Crystal; Symmetry; Case; Functional; Remark; Result; lab value
Ca4HfTi3Si4O20; #2; -; PBE0; -; calculated band gap 5.72 eV; -
Hf2Ir5AlB2; P4/mbm; -; GGA-PBEsol; -; "density 16.92 g/cm³; energy above competing phases 56 meV/atom; states at Fermi level 0.35 per eV per atom"; -
Hf4AsN4Br2; P63/mmc; -; r2SCAN+D4; -; net moment 0.00 μB per atom; -
L12 MnNi3; -; -; r²SCAN; -; energy of formation -0.20 eV per atom; -
Cu2AgSnP7; #4; -; AMSET without the carriers' screening of phonons (r2SCAN's bands fitted to HSE06's, with spin-orbit coupling); -; "mobility of electrons at 600 K by AMSET 208 cm²/(V s); Seebeck coefficient with 10¹⁹ electrons per cm³ at 600 K by AMSET -395 μV/K; mobility of electrons at 600 K by AMSET along the second-best axis 228 cm²/(V s); rate at which polar phonons scatter electrons in the pure crystal at 600 K 16.5 per ps; share of polar phonons in the pure crystal's scattering of electrons at 600 K 85 %; conductivity with 10¹⁹ electrons per cm³ at 600 K by AMSET 210 S/cm"; -
ScRuNOF6; #46; -; HSE; -; calculated least direct gap 4.15 eV; -
Y3ON; C2/m; -; r²SCAN; -; bulk modulus 109 GPa; -
YSiS; #157; -; r²SCAN; -; "ratio of the second-greatest to the greatest of the three principal plasma energies 1; share of sunlight that a flat surface absorbs 67 %; transmittance of daylight through a film 10 nm thick 61 %; plasmonic quality −ε1/ε2 at 633 nm 0.00; reflectance at 633 nm 22 %; contrast of the reflectance between polarisations at 633 nm 3 points"; -
Ni3Be2Zn; P4/mmm; -; r²SCAN; -; "density 7.45 g/cm³; energy above competing phases 3 meV/atom; cohesive energy 4.23 eV/atom; states at Fermi level 0.25 per eV per atom"; -
InAl2F9; #150; -; r²SCAN; -; net moment 0.00 μB per atom; -
ScSbSe3; I4/m; -; r2SCAN+rVV10; -; volume 30.8 Å³ per atom; -
ScCr(BO3)2; #148; -; r2SCAN+U; -; volume 9.3 Å³ per atom; -
PdCdAs; #139; (110) facet; r²SCAN; -; surface energy 0.74 J/m²; -
NaTmF4; #143; temperature: 300; r²SCAN; -; lattice thermal conductivity along c at 300 K by the Boltzmann equation in r2SCAN 2.72 W/(m K); -
Pb4Sn2Sb2O13; #20; -; r²SCAN; -; "shear modulus 74 GPa; Young's modulus 190 GPa"; -
Lu4Ga2O9; #14; -; HSE; -; calculated band gap 4.99 eV; -
Dy3Ga2Sn3; #189; -; r²SCAN; -; resistivity at 300 K 26.5 μΩ cm; -
PtSnO4; #31; -; r²SCAN; -; volume 12.9 Å³ per atom; -
Zn3As2; #34; -; r2SCANh; -; "calculated least direct gap 0.56 eV; density 5.92 g/cm³; energy above competing phases 36 meV/atom"; "Zn3As2 (I41/acd): band gap = 1.0 eV; Zn3As2 (α, I41cd): density = 5.578 g/cm³"
Mg2MnCu3Sb3; #44; -; r²SCAN; -; "density 6.27 g/cm³; energy above competing phases 12 meV/atom; cohesive energy 3.15 eV/atom; states at Fermi level 0.10 per eV per atom"; -
MgO; Fm-3m; -; r2SCAN+rVV10; -; "shear modulus 138 GPa; Young's modulus 326 GPa"; shear modulus = 132 GPa (ceramic, 298 K, extrapolated to zero porosity), Young's modulus = 310 GPa (NaCl type, polycrystal)
ZnGaGeN3; #4; -; r²SCAN; -; "lattice thermal conductivity along a at 300 K by the Boltzmann equation in r2SCAN 69.43 W/(m K); lattice thermal conductivity along b at 300 K by the Boltzmann equation in r2SCAN 79.14 W/(m K); lattice thermal conductivity along c at 300 K by the Boltzmann equation in r2SCAN 64.22 W/(m K); free path beyond which half of the heat is carried at 300 K by the Boltzmann equation in r2SCAN 579.1 nm; mean lattice thermal conductivity with one isotope of each element at 300 K by the Boltzmann equation in r2SCAN 76.38 W/(m K); share of the heat-carrying phonons' scattering that is by four-phonon collisions at 300 K by the Boltzmann equation in r2SCAN 3.3 %"; -
Ni2Cr2Ge2O9; P-3c1; -; r2SCAN+U; -; bulk modulus 233 GPa; -
InGeSbTe4; #62; -; HSE; -; calculated least direct gap 0.31 eV; -
Y3As2Se; #71; (105) facet; r²SCAN; -; work function 3.00 eV; -
orthorhombic GeS; #62; (101) facet; r2SCAN+D4; -; surface energy 0.24 J/m²; -
W2OsN; #129; (001) facet; r²SCAN; -; surface energy 0.54 J/m²; -
Zr3SnO8; #47; -; a calculation of effective masses (r2SCAN on HSE06's structure, without spin-orbit coupling); -; "distance from the electrons' edge to the other spin's 0.00 eV; electrons' distance to the next band at their edge 1.15 eV; holes' least distance to the next band, among the states near their edge 0.51 eV; hole mass in the lightest direction 1.78 mₑ; hole mass in the heaviest direction 2.05 mₑ; distance from the holes' edge to the other spin's 0.00 eV"; -
FeCoNi2; #216; -; r²SCAN; -; net moment 1.52 μB per atom; -
RbMo2O4; #1; -; r²SCAN; -; bulk modulus 102 GPa; -
La3RuON4; #127; (001) facet; r2SCAN+rVV10; perhaps lowered by a distortion; surface energy 0.69 J/m²; -
BePt4S5; #84; -; r²SCAN; -; net moment 0.00 μB per atom; -